| Crystal | Symmetry | System | Theory | Remark | Result | lab value |
|---|---|---|---|---|---|---|
| defect chalcopyrite ZnGa2Se4 | - | - | DFT-PBEsol | - | volume 23.6 Å³/atom | - |
| ordered Zn3Ga0.5Al1.5O6 | Cm, monoclinic | - | DFT-PBE | - | mean electron mass 0.25 m_e | - |
| NbWReS6 | - | 2D slab, uniaxial strain of +1% in the sheet plane, transverse to the shortest primitive vector | DFT (LDA) | - | electron affinity 4.73 eV | - |
| NaCl-type RbI | - | - | DFT-PBE | - | volume 52.6 Å³/atom | volume 49.47 Å³/atom (diffraction) |
| HfCrCN | R3m, rhombohedral | lattice parameters set to HfWCN values | DFT-PBE | - | net moment 0.64 μB/atom | - |
| Ti3Zn | Pmm2, orthorhombic | - | DFT (r2SCAN) | - | calculated band gap 0.00 eV | - |
| KTa3O8 | Pmmn | - | DFT-PBEsol | - | density 6.322 g/cm³; mean distance to the nearest neighbour 1.934 Å; lattice constant a 3.818 Å; lattice constant b 8.950 Å; lattice constant c 10.91 Å; mean distance from the K site to its 5 nearest neighbours 2.701 Å | - |
| Ti5Nb2NiSi8 | Pm, monoclinic | biaxial ε∥ = +2%, (001) plane | DFT-PBEsol | - | longest distance from Nb to its first shell of neighbours 2.761 Å; strain normal to the (001) plane -2.369 % | - |
| HfGe2TiO8 | Pmm2 | +1% uniaxial strain along [010] | PBE+D3(BJ) | - | calculated smallest direct gap 2.107 eV | - |
| Cu5Pb2O6 | P-31m, trigonal | - | DFT (LDA) | - | volume 12.8 Å³/atom | - |
| PdNiSn2 | P21/m, monoclinic | - | DFT-PBEsol | - | mean distance from the Sn site to its first shell of neighbours 2.725 Å | - |
| W2C | P-31m, trigonal | - | optB86b-vdW | - | volume 12.5 Å³/atom | - |
| TiSiO4 | P2, monoclinic | biaxial ε∥ = +1.2%, (001) plane | r2SCANh | - | calculated smallest direct gap 5.122 eV | - |
| BiRuO3 | R3c, rhombohedral | -3% strain applied along the [0001] axis | MACE-MPA-0 (machine-learned potential) | - | volume 12.6 Å³/atom | - |
| YPb3 | Pm-3m, cubic | under an applied pressure of 10 GPa | r2SCAN+SOC | - | density of states within about 0.2 eV of the Fermi level 0.517 states/eV per atom; mean Fermi velocity 6.129 10⁵ m/s | - |
| PtPdS4 | - | 2D slab, in-plane εxx = εyy = -3% | DFT (r2SCAN) | - | electron affinity 5.18 eV | - |
| Fe3Co2Ni3 | P-4m2 | - | DFT-PBEsol | - | density of states within about 0.2 eV of the Fermi level 0.768 states/eV per atom; spin polarisation near the Fermi level -47.76 %; largest spin moment on one atom 2.586 μB | - |
| ZrS2 | Fm-3m, cubic | - | PBE+D2 | - | calculated band gap 0.00 eV | ZrS2 (phase not stated): band gap 1.68 eV (single crystal, 298 K, indirect, E perpendicular to c, optical transmission) |
| InCuO | P4322 | at 4.5 GPa | DFT-PBEsol | doubtful: it relaxed to a cell whose proportions differ from the given one's by over 8% | volume 16.4 Å³/atom | - |
| CuWO4 | P-1, triclinic | - | MS2 | - | net moment 0.17 μB/atom | - |
| GeSb2S4 | - | 2D slab, lattice parameters set to GeSb2Se4 values | DFT (LDA) | doubtful | work function 6.39 eV | - |
| Na3Li2Cl5 | C2/m | - | AM05 | doubtful | hole mass (harmonic mean over directions) 1.429 m_e | - |
| CdZrO2Br2 | P4mm, tetragonal | under an applied pressure of 2 GPa | PBE+D3(BJ) | - | mean electron mass 0.38 m_e | - |
| ordered In0.5Al0.5P | P-4m2, tetragonal | - | rVV10 | - | volume 23.7 Å³/atom | - |